## triclinic Al2 As3 Ga2 P1 in P1, neutral As vacancy (site 3 of 3), periodic cell with 32 atoms
PBE results
remark: doubtful: the moment doesn't fit the electron count, so bands are partly filled on this k-mesh
total spin moment per cell: 0.702 μ_B
highest spin magnetic moment among all atomic sites: 0.050 μ_B

## WZ InAs(10$\bar{1}$0) surface, slab thickness = 3.7 Å
PET-OMat-S (machine-learned potential) results
surface formation energy: 0.35 J/m2
expt.: InAs (F-43m): surface energy = 0.43 J/m² (single crystal, (110) face, indentation)

## InGaSb2 in P3m1, (11-20) surface, 4.5 Å film
PBE+D3 results
remark: doubtful: it includes the strain energy of another functional's geometry
surface formation energy: 0.41 J/m2

## half-Heusler NbCoSn(110) surface, slab thickness = 10.4 Å
PET-OMat-S (machine-learned potential) results
surface formation energy: 1.91 J/m2

## cubic LaH$_{2}$, neutral H self-interstitial, 48-atom host supercell, H-rich regime
r²SCAN results
formation energy: -0.57 eV

## rhombohedral LaAlO$_{3}$ in R$\bar{3}$c
LDA results
V/N: 10.6 Å^3/atom
expt.: volume = 10.85 Å³/atom (diffraction)

## trigonal Hf1 S1 Se1 in P3m1, two-dimensional (2D) nanosheet, 1 layer thick
PBE+D3(BJ) results
cleavage energy E$_{cl}$: 0.41 J/m2

## orthorhombic C4 Mg3 Ni1(010) surface in Immm, slab thickness = 4.3 Å
PBEsol results
calculated bandgap: 0.66 eV

## trigonal Ag1 Al1 Sb2 Se5 in P3m1, two-dimensional (2D) nanosheet, 2L
rev-vdW-DF2 results
D(E) averaged from about 0.2 eV below to about 0.2 eV above E$_{F}$: 0.220 states/eV per atom

## monoclinic Al1 Ga2 In1 O8 Zn2 in C2/m
PBEsol results
polycrystalline shear modulus in the Voigt-Reuss-Hill approximation: 79.75 GPa
polycrystalline Young's modulus (Hill): 207.8 GPa
maximum zone-centre vibrational frequency of the computational cell: 662.8 cm⁻¹
mixing energy relative to InGaZnO$_{4}$ and AlGaZnO$_{4}$ in the Imma structure: 15.39 meV atom⁻¹
polycrystalline Poisson's ratio ν (Hill average): 0.303
v$_{L}$ (polycrystal): 6.880 km/s

## triclinic Bi2 Ge1 Pb1 Te5 in P1
PBEsol results
formation energy per atom: -0.16 eV/atom

## HfNbCrN3 in P3m1, neutral N vacancy (next to 3 Cr), 24-atom cell, from the pure elements
PBE results
remark: doubtful: the cells may differ in a second way, such as a distortion that only some of them made, so their differences needn't come from the stated change
formation energy: 0.66 eV

## tetragonal Cs1 Mn2 P2 in I4/mmm, substitutional Ba impurity at the Cs site, 1/5 substitution
LDA results
D(E) averaged from about 0.4 eV below to about 0.4 eV above E$_{F}$: 0.800 states/eV per atom
spin polarization near E$_{F}$: -51.48 %
total spin moment per cell: 15.62 μ_B
highest spin magnetic moment among all atomic sites: 1.655 μ_B

## α-PbO2-type SnO$_{2}$(001) surface in Pbcn, slab thickness = 5.2 Å
LDA results
surface formation energy: 1.66 J/m2

## orthorhombic O4 Ta1 V1(100) surface in Cmmm, slab thickness = 9.8 Å
vdW-DF results
E$_{vac}$ − E$_{F}$: 4.15 eV

## α-LiAlO2 in R-3m, neutral H interstitial, 28-atom cell, from the pure elements
PBE+D3(BJ) results
remark: doubtful: it includes the strain energy of another functional's geometry
formation energy: 3.65 eV

## hexagonal C1 Si5 in P$\bar{6}$m2, neutral Si vacancy (site 4 of 5), 36-atom host supercell, Si-rich regime
PET-OMat-S (machine-learned potential) results
formation energy: 1.85 eV

## CuAu-ordered GaAlAs$_{2}$
PBE results
V/N: 23.6 Å^3/atom

## monoclinic Fe1 Mo1 Si2(001) surface in P2$_{1}$, slab thickness = 4.7 Å
vdW-DF-C09 results
remark: doubtful: it includes the strain energy of another functional's geometry
surface formation energy: 2.91 J/m2

## L12 TaCo3 in Pm-3m, (111) surface, 6.3 Å film
EAM (force field) results
surface formation energy: 2.08 J/m2

## orthorhombic Mo1 Se4 W1 in Pmma, two-dimensional (2D) nanosheet, 1 layer thick
optB86b-vdW results
conduction band minimum below the vacuum level: 3.85 eV

## orthorhombic N2 V1 W1(100) surface in Imm2, slab thickness = 5.7 Å
MACE-MPA-0 (machine-learned potential) results
surface formation energy: 1.92 J/m2

## monoclinic Ge1 O5 Sr1 Ti1 in P2$_{1}$/c, neutral Sr vacancy, periodic cell with 32 atoms
RPBE results
calculated largest gap near E$_{F}$: 2.359 eV
calculated gap between the highest occupied and lowest unoccupied levels: 0.403 eV

## BaLaBi in Imm2
PBE results
formation energy per atom: -0.64 eV/atom